Calculated properties

ScAuGe (space group P63mc) was studied in DFT-PBEsol (remark: doubtful), where its electron-phonon resistivity at 300 K equals 53.6 micro-ohm cm. In the lab, ScAuGe (P63mc) shows a resistivity of 60 μΩ cm (polycrystal, 300 K).
Within DFT-PBEsol, AlBPSb (space group P3m1) is found to have a softest optical mode frequency at q = 0 (negative if unstable) of 84.32 1/cm.
diplatinum silicide (space group I4/mmm) was studied in DFT-PBE, where its electronic DOS in a window of about ±0.2 eV centered on the Fermi energy equals 0.248 states/eV per atom and its average vF equals 10.52 10⁵ m/s.
Within DFT-PBEsol, fluorite-type tin(IV) oxide is found to have a total energy with respect to the rutile-type structure of 219.9 meV/atom.
CsCl-type ScCu was studied in AM05, where its electronic DOS in a window of about ±0.2 eV centered on the Fermi energy equals 0.652 states/eV per atom and its average vF equals 5.009 10⁵ m/s.
Within DFT-r2SCAN, Nb2TaCN2 (space group P3m1) is found to have an enthalpy of formation of -1.01 eV/atom.
Within r²SCAN+rVV10, perovskite MgCNi3 ((001) biaxial strain, ε = -3.6%) is found to have an electronic DOS in a window of about ±0.2 eV centered on the Fermi energy of 0.769 states/eV per atom, a Drude ħω_p (rms average over x, y and z) of 3.605 eV, an unscreened plasma energy in the basal plane of 3.598 eV, an ωp ∥ c of 3.618 eV, a (ρλ)_avg over directions of 10.62 10⁻¹⁶ Ω m² and a ρλ figure of merit for basal-plane transport of 10.78 10⁻¹⁶ Ω m². In experiments on unstrained MgCNi3 (Pm-3m), the plasma energy is 2.11 eV (polycrystal, 300 K, Drude-Lorentz fit to infrared conductivity).
perovskite potassium trifluoromagnesate (space group Pm-3m) (under 3 GPa pressure) was studied in DFT-PBEsol, where its calculated direct gap Eg,dir equals 7.733 eV.
Within PBE+D2, w-aluminium nitride (+1.5% [11-20] uniaxial strain, lateral dimensions fixed) is found to have a calculated direct gap Eg,dir of 4.014 eV. In experiments on unstrained AlN (adamantine, P63mc), the band gap is 6.2 eV (300 K).
Ga2NP (space group R3m) was studied in PET-OMAD-S (machine-learned potential), where its volume equals 15.5 Å³ per atom.
Within DFT-PBE, Ta2Mo3 (space group R-3m) is found to have a calculated VBM–CBM gap of 0.00 eV.
Within LDA+SOC, CaCu5-type LaCu5 is found to have an electronic DOS in a window of about ±0.2 eV centered on the Fermi energy of 0.659 states/eV per atom.
K4HI3 (space group Pm-3m) was studied in AM05, where its bulk modulus B equals 11 GPa.
Within PET-MAD-S 1.6 (machine-learned potential), YGaN2 (space group P-4m2) is found to have an elastic constant C44 of 48.20 GPa, a Poisson's ratio (Hill) of 0.361, a polycrystalline P-wave velocity of 6.083 km s⁻¹, a shear sound speed (polycrystalline) of 2.835 km s⁻¹ and an elastic Debye temperature θD of 389.2 K.
Within DFT (LDA), PbPtSeTe (space group R3m) is found to have a volume of 24.2 Å³ per atom.
ordered Hf0.75Ti0.25N (space group Pm-3m) was studied in PET-OMAD-S (machine-learned potential), where its enthalpy of formation equals -1.93 eV/atom.